| compound | symmetry | system | functional | result | experiment |
|---|---|---|---|---|---|
| ordered MgS0.5Se0.5 | R3m, rhombohedral | - | GGA-PBEsol | lowest optical phonon at the zone centre (negative if imaginary) 65.27 cm⁻¹ | - |
| Li3Fe4SbO8 | C2/m, monoclinic | - | PBE+U | largest spin moment on one atom 3.720 μB | - |
| ordered Ge0.5Si0.5O2 | C2221, orthorhombic | +1% strain applied along the [001] axis | PET-OMAD-S (machine-learned potential) | energy relative to the unstrained cell 0.156 meV/atom; uniaxial stress, positive in tension 0.364 GPa | - |
| intermetallic CoNiAl2 | P4mm, tetragonal | - | MACE-MPA-0 (machine-learned potential) | volume 12.4 Å³ per atom | - |
| SnSi5 (tin silicide) | P3m1, trigonal | biaxially strained by +0.5% in the (0001) plane | GGA-PBE | lattice constant a 4.022 Å; lattice constant c 9.828 Å; density 3.125 g/cm³; mean distance to the nearest neighbour 2.404 Å; shortest distance from Sn to its first shell of neighbours 2.533 Å; longest distance from Sn to its first shell of neighbours 2.620 Å | - |
| RbMnTe2 (rubidium manganese telluride) | I-4m2, tetragonal | +3% (100) biaxial strain, out-of-plane dimension fixed | GGA-PBE | magnetic moment 1.00 μB per atom | - |
| B2 AuZn | Pm-3m, cubic | - | GGA-PBEsol | volume 15.3 Å³ per atom | volume 16.23 Å³/atom (diffraction) |
| B2 TiRu | Pm-3m, cubic | - | vdW-DF-cx | density of states within about 0.2 eV of the Fermi level 0.272 states/eV per atom | - |